Calculated properties

Formula  Symmetry  expt.  Method  Result
simple cubic arsenic  -  As (R-3m): cohesive energy = 2.96 eV per atom (0 K); As (grey metallic (rhombohedral), R-3m): density = 5.72 g/cm³  DFT-r2SCAN  density 6.28 g/cm³; energy above competing phases 166 meV/atom; cohesive energy 2.71 eV/atom; states at Fermi level 0.39 per eV per atom
α-dimagnesium diphosphate  P21/c  density = 3.058 g/cm³ (monoclinic)  DFT-r2SCAN  density 3.09 g/cm³; energy above competing phases -24 meV/atom; cohesive energy 5.51 eV/atom
BaPbGaF7  C2/m  -  DFT-r2SCAN  density 5.65 g/cm³; cohesive energy 4.57 eV/atom
MgW2S7  C2  -  r²SCAN+rVV10  density 3.65 g/cm³; energy above competing phases 280 meV/atom; cohesive energy 4.63 eV/atom
LiRhIrSi2  P4/nmm  -  DFT-r2SCAN  density 7.64 g/cm³; cohesive energy 5.42 eV/atom; states at Fermi level 0.405 per eV per atom
Cs2CuHS2  P21/m  -  r²SCAN+rVV10  density 3.52 g/cm³; energy above competing phases 35 meV/atom; cohesive energy 3.26 eV/atom
Cs2SnO2  Pnma  -  r²SCAN+rVV10  density 4.99 g/cm³; energy above competing phases 5 meV/atom; cohesive energy 3.72 eV/atom
SmCoGe2  Cmcm  -  DFT-r2SCAN  density 8.16 g/cm³; energy above competing phases -13 meV/atom; states at Fermi level 0.45 per eV per atom
CuBS2  I-42d  -  DFT-r2SCAN  density 4.09 g/cm³; energy above competing phases -16 meV/atom; cohesive energy 4.44 eV/atom
WOs3B4  P-6m2  -  DFT-r2SCAN  density 15.73 g/cm³; cohesive energy 7.38 eV/atom; states at Fermi level 0.241 per eV per atom
hexagonal La2O3  P-3m1  density = 6.51 g/cm³ (theoretical full density), cohesive energy = 7.03 eV per atom (with the zero-point motion left in, extrapolated to 0 K, from enthalpies of formation and atomisation)  DFT-r2SCAN  density 6.59 g/cm³; energy above competing phases -448 meV/atom; cohesive energy 6.96 eV/atom
tetragonal Ruddlesden-Popper Sr3Hf2O7  I4/mmm  -  DFT-r2SCAN  density 6.89 g/cm³; energy above competing phases 26 meV/atom; cohesive energy 6.69 eV/atom